orthorhombic germanium monoselenide, two-dimensional crystal, number of layers: 2 / PBEsol / electron affinity 3.6 eV; vs lab value: GeSe (Pnma): electron affinity 4.27 eV (ionisation energy less the band gap)
trigonal LaScTe₃ (No. 156), two-dimensional crystal, 1L nanosheet / LDA (remark: doubtful) / electron affinity 4.5 eV
rhombohedral ScInAl₂O₆ (No. 146) / PBE / volume 10 Å³ per atom
monoclinic GaAlAsSb (010) (No. 8), 4.2 Å thick film / PBE / mean distance to the nearest neighbour 2.483 Å / distance between the film's outermost nuclei 3.206 Å / shortest distance between two atoms 2.416 Å
NiHfO3 (R-3) / r2SCAN / bulk modulus 182 GPa
gupeiite (triiron silicide), (110)-oriented surface, 4.0 Å thick film / PBE / magnetic moment 1.7 μB per atom
GaP3O9 (Cc) / PBE (remark: doubtful) / hole mass (harmonic mean over directions) 3.727 m_e
rhombohedral Ga₇As₄Sb₃ (No. 146) / r²SCAN+SOC / computed band gap 0.5 eV